DFT results

Q: What does r2SCAN give for BaHf(BO₃)₂ (R3̄, #148)?
A: The highest Γ-point phonon frequency without LO–TO splitting is 1264 1/cm, the wavenumber of the most intense Raman band in the 700–1400 cm⁻¹ region is 1264 1/cm, the differential Raman cross-section per unit volume of the most intense peak between 700 and 1400 cm⁻¹ is 37.0 10⁻⁹ per cm and steradian, the differential Raman cross-section per unit volume summed over all non-LO lines between 700 and 1400 cm⁻¹ is 38.6 10⁻⁹ per cm and steradian and the area of the dominant Raman band in the 700–1400 cm⁻¹ window normalised to the whole-spectrum area is 22 %.

Task: estimate the HSE06 result for CdZnGe2O6 (R3).
Answer: heat of formation -1.55 eV atom⁻¹

Q: What does HSE06 give for BaSnSbH (R3m)?
A: The heat of formation is -0.55 eV atom⁻¹.

Q: What does r²SCAN+rVV10 give for LiInI (P1̄, #2)?
A: The heat of formation is -0.82 eV atom⁻¹.

Q: What does r2SCAN give for Ba₄In₂N (Cmmm, #65)?
A: The heat of formation is -0.57 eV atom⁻¹.

Task: estimate the r2SCAN result for Nd₄Ti₃O₁₂ (R3̄, #148).
Answer: heat of formation -3.59 eV atom⁻¹

Task: estimate the r2SCAN result for PtB (P-3m1).
Answer: volume per atom 11.6 Å³ per atom
Experiment gives PtB (P63/mmc) a volume of 9.91 Å³/atom (diffraction).

Q: What does r²SCAN+rVV10 give for calcium monohydride (CaH) (P4/nmm, #129)?
A: The volume per atom is 20.8 Å³ per atom.

Task: estimate the Boltzmann equation in r²SCAN result for cubic double perovskite Ba₂ScTaO₆ (temperature: 300).
Answer: isotropic average of the lattice thermal conductivity at room temperature at the r2SCAN level 7.8 W m-1 K-1, 300 K lattice thermal conductivity (LTC) in the lowest-κ direction from r2SCAN Boltzmann transport calculations 7.82 W m-1 K-1, max/min LTC anisotropy at room temperature (DFT-r2SCAN + BTE) 1.00, average relative linewidth ⟨Γ/ω⟩ at room temperature from the r2SCAN phonon Boltzmann equation 1.7 % and relative coherence contribution to the lattice thermal conductivity at room temperature (BTE, r2SCAN) 5 %

Task: estimate the Boltzmann equation in r²SCAN result for magnesium orthotitanate (Mg₂TiO₄) (Imma, #74) (temperature: 300).
Answer: isotropic average of the lattice thermal conductivity at room temperature at the r2SCAN level 16.3 W m-1 K-1, 300 K lattice thermal conductivity (LTC) in the lowest-κ direction from r2SCAN Boltzmann transport calculations 14.97 W m-1 K-1, max/min LTC anisotropy at room temperature (DFT-r2SCAN + BTE) 1.21, average relative linewidth ⟨Γ/ω⟩ at room temperature from the r2SCAN phonon Boltzmann equation 1.1 % and relative coherence contribution to the lattice thermal conductivity at room temperature (BTE, r2SCAN) 5 %

Q: What does r²SCAN+rVV10 give for Rb₂ZrBr₆ (Fm3̄m, #225)?
A: The mean effective mass m* of the heavier charge carrier is 1.81 mₑ and the average effective mass m* of the heavier charge carrier relative to that of the lighter one is 1.23.

Q: What does HSE06 give for NaAuSb₂I₈ (C2/m, #12)?
A: The calculated minimum direct band gap is 2.05 eV.

Task: estimate the HSE06 result for Na₃AlP₂ (Ibam, #72).
Answer: calculated minimum direct band gap 2.42 eV

Task: estimate the r²SCAN, of the electrons alone, at long wavelengths result for NaICl4 (I4/mcm).
Answer: birefringence δ 0.323 and refractive index 2.024

Task: estimate the r2SCAN result for BaGa2Ge2O8 (C2/c).
Answer: total magnetic moment per atom 0.00 μB per atom

Q: What does r2SCAN give for damiaoite (PtIn₂)?
A: The electrical resistivity at 300 K is 5.8 μΩ·cm.

Q: What does r²SCAN, harmonic give for AgScS₂ (R3̄m, #166)?
A: The frequency of the lowest-lying optic mode at the Brillouin-zone centre (r²SCAN, imaginary taken as negative) is 41 1/cm, the r2SCAN maximum zone-center phonon frequency without the nonanalytic correction is 304 1/cm, the lowest cell-doubling phonon frequency (r2SCAN, negative if imaginary) is 9 1/cm, the r²SCAN minimum phonon frequency (negative if imaginary, otherwise set to 0) is 0 1/cm, the maximum phonon wavenumber at the r2SCAN level is 361 1/cm and the average phonon frequency (r2SCAN) is 168 1/cm.

Task: estimate the r2SCAN result for IrSbS (Pmn2₁, #31).
Answer: calculated minimum direct band gap 1.75 eV

Task: estimate the r²SCAN+rVV10 result for magnesium bromide (MgBr₂) (P3̄m1, #164).
Answer: ρ_calc 3.85 g/cc, decomposition energy ΔE_d (compound minus competing phases) -929 meV per atom and cohesive energy per atom 3.30 eV atom⁻¹
As measured, MgBr2 (P-3m1) has a density of 3.72 g/cm³ (given as specific gravity) and a cohesive energy of 214 kcal/mol (298 K).

Task: estimate the r2SCAN result for dolomite-type SrMg(CO₃)₂.
Answer: heat of formation -2.33 eV atom⁻¹

Task: estimate the PBEsol result for KAu₂Si₂ (I4/mmm, #139).
Answer: volume per atom 19.7 Å³ per atom

Q: What does r²SCAN+rVV10 give for Ca2Tl5N (P-3m1)?
A: The total magnetic moment per atom is 0.00 μB per atom.

Task: estimate the r²SCAN+rVV10 result for potassium lanthanum sulfide (KLaS₂) (P6₃/mmc, #194).
Answer: total magnetic moment per atom 0.00 μB per atom

Task: estimate the HSE06 result for Na2C2O4 (I41/amd).
Answer: calculated minimum direct band gap 6.25 eV